We ran WC on BaFeF4 (Cmc21) (spins alternating (001) planes) and found that its largest spin moment on one atom is 3.590 μB and its energy relative to the ferromagnetic start is -9.70 meV per Fe atom. Experimentally, BaFeF4 (Cmc21) has an ordered moment of 4.2 μB (for Fe).
When Nb3V3As2 (R32) is calculated with DFT (PBE), the elastic constant C44 is 98.53 GPa, the Poisson's ratio (Hill average) is 0.291, the longitudinal speed of sound in a polycrystal is 6.160 km/s, the transverse speed of sound in a polycrystal is 3.343 km/s and the elastic Debye temperature is 447.1 K.
We ran DFT (PBE) on cubic PbTiO3 (Pm-3m) (starting from the Pm-3m structure) and found that its formation energy is -2.25 eV per atom. Experimentally, PbTiO3 (P4mm) has a formation enthalpy of -1191 kJ/mol (single crystal, 298 K, Knudsen effusion mass spectrometry with DSC heat capacities).
When InP2N3 (Cm) is calculated with LAK, the computed smallest direct gap is 1.163 eV.